{"formula": "LiNbO3-type ZnSnO3", "sg": "R3c", "xc": "hybrid DFT (HSE06)", "calculated minimum direct energy gap [eV]": 3.21, "experiment": "band gap = 3.4 eV"}
{"formula": "B2PN", "sg": "P3m1", "xc": "hybrid DFT (HSE06)", "calculated minimum direct energy gap [eV]": 1.86}
{"formula": "NaBi3O4Br2", "sg": "Amm2", "xc": "DFT (r2SCAN)", "calculated minimum direct energy gap [eV]": 3.10}
{"formula": "InO(OH)", "sg": "Pmn2_1", "xc": "hybrid DFT (HSE06)", "calculated minimum direct energy gap [eV]": 3.53, "experiment": "optical gap = 3.7 eV (at an unstated temperature, by diffuse reflectance, on a powder)"}
{"formula": "CuAlS2", "sg": "Pmc2_1", "xc": "hybrid DFT (HSE06)", "calculated minimum direct energy gap [eV]": 2.97, "experiment": "CuAlS2 (chalcopyrite, I-42d): band gap = 3.5 eV (298 K)"}
{"formula": "Mg3ZnO4", "sg": "P4/mmm", "xc": "hybrid DFT (HSE06)", "calculated minimum direct energy gap [eV]": 5.38}
{"formula": "LiInF4", "sg": "Pbcn", "xc": "hybrid DFT (HSE06)", "calculated minimum direct energy gap [eV]": 6.69}
{"formula": "Sr3Sn4Se7", "sg": "C2", "xc": "hybrid DFT (HSE06)", "calculated minimum direct energy gap [eV]": 1.24}
{"formula": "CuGaCl4", "sg": "P222", "xc": "DFT (r2SCAN)", "calculated minimum direct energy gap [eV]": 2.40}
{"formula": "α-Mg3Bi2", "sg": "P-3m1", "xc": "DFT (r2SCAN)", "calculated minimum direct energy gap [eV]": 0.42}
{"formula": "SbPO4", "sg": "C2/c", "xc": "hybrid DFT (HSE06)", "calculated minimum direct energy gap [eV]": 4.21}
{"formula": "TiS2Cl2", "sg": "C2/m", "xc": "HSE06+D3", "calculated minimum direct energy gap [eV]": 1.92, "mass density [g/cm³]": 2.99, "decomposition energy ΔEd (compound minus competing phases) [meV/atom]": 22}
{"formula": "SrInIO6", "sg": "P312", "xc": "HSE06+D3", "calculated minimum direct energy gap [eV]": 4.43, "mass density [g/cm³]": 5.46, "decomposition energy ΔEd (compound minus competing phases) [meV/atom]": 6}
{"formula": "NbS2I2", "sg": "P-1", "xc": "hybrid DFT (HSE06)", "calculated minimum direct energy gap [eV]": 2.25}
{"formula": "Li4Ca2MgSi2N6", "sg": "C2/m", "xc": "DFT (r2SCAN)", "calculated minimum direct energy gap [eV]": 3.84}
{"formula": "Sr2GaSbO6", "sg": "Fm-3m", "xc": "hybrid DFT (HSE06)", "calculated minimum direct energy gap [eV]": 2.90}
{"formula": "K6Zn2O5", "sg": "C2/m", "xc": "hybrid DFT (HSE06)", "calculated minimum direct energy gap [eV]": 2.99}
{"formula": "Rb2BaCaF6", "sg": "P2_1", "xc": "DFT (LDA)", "calculated minimum direct energy gap [eV]": 6.04}
{"formula": "Ag9GaTeS5", "sg": "P213", "xc": "hybrid DFT (HSE06)", "calculated minimum direct energy gap [eV]": 1.05}
{"formula": "LiTl2InCl6", "sg": "Fm-3m", "xc": "hybrid DFT (HSE06)", "calculated minimum direct energy gap [eV]": 4.45}
{"formula": "Gd2LuO4I", "sg": "Imm2", "xc": "BEEF-vdW", "calculated minimum direct energy gap [eV]": 2.38}
{"formula": "SrY2S4", "sg": "Fd-3m", "xc": "hybrid DFT (HSE06)", "calculated minimum direct energy gap [eV]": 3.62, "experiment": "SrY2S4 (orthorhombic, Pnma): band gap = 3.1 eV"}
{"formula": "RbVO2(OH)2", "sg": "Fdd2", "xc": "DFT (r2SCAN)", "calculated minimum direct energy gap [eV]": 4.12}
{"formula": "B1 ZnO", "xc": "hybrid DFT (HSE06)", "calculated minimum direct energy gap [eV]": 3.94, "experiment": "ZnO (P63mc): band gap = 3.2 eV (300 K)"}
{"formula": "HgWO4", "sg": "C2/c", "xc": "hybrid DFT (HSE06)", "calculated minimum direct energy gap [eV]": 4.08}
{"formula": "A-type Pr2O3", "sg": "P-3m1", "xc": "DFT (r2SCAN)", "remark": "4f levels left out", "calculated minimum direct energy gap [eV]": 4.50}
{"formula": "MgBH2F2(BF4)", "sg": "P1", "xc": "DFT (r2SCAN)", "calculated minimum direct energy gap [eV]": 7.43}
{"formula": "MoO2Br2", "sg": "Cc", "xc": "hybrid DFT (HSE06)", "calculated minimum direct energy gap [eV]": 2.21}
{"formula": "BaHfN2", "sg": "P4/nmm", "xc": "hybrid DFT (HSE06)", "calculated minimum direct energy gap [eV]": 2.32, "experiment": "smallest direct gap = 2.18 eV (298 K, diffuse reflectance)"}
{"formula": "KAg2TaS4", "sg": "I-42m", "xc": "hybrid DFT (HSE06)", "calculated minimum direct energy gap [eV]": 2.92}
{"formula": "NaBiO3", "sg": "R3c", "xc": "DFT (r2SCAN)", "calculated minimum direct energy gap [eV]": 0.79}
{"formula": "LuBiO4", "sg": "I-4m2", "xc": "hybrid DFT (HSE06)", "calculated minimum direct energy gap [eV]": 2.75}